First-principles data

| crystal | symmetry | functional | volume [Å³/atom] | experiment |
|---|---|---|---|---|
| Al3RuCe2 | P6_3/mmc | DFT-r2SCAN | 19.9 | - |
| ScBaTlF6 | F-43m | r2SCAN0 | 21.0 | - |
| Ag5Li7S6 | C2 | r2SCAN+rVV10 | 17.3 | - |
| EuSi2 | I4_1/amd | DFT-r2SCAN | 20.7 | EuSi2 (P6/mmm): volume = 21.24 Å³/atom (diffraction) |
| FeLi2SiO4 | P4/nmm | r2SCAN+U | 11.2 | FeLi2SiO4 (Pmn21): volume = 10.44 Å³/atom (diffraction) |
| Mn2NbC8N8 | P422 | DFT-r2SCAN | 21.7 | - |
| CrFeF6 | P4_2nm | r2SCAN+rVV10 | 11.9 | - |
| SbCl5·H2O | P1 | optB86b-vdW | 22.2 | - |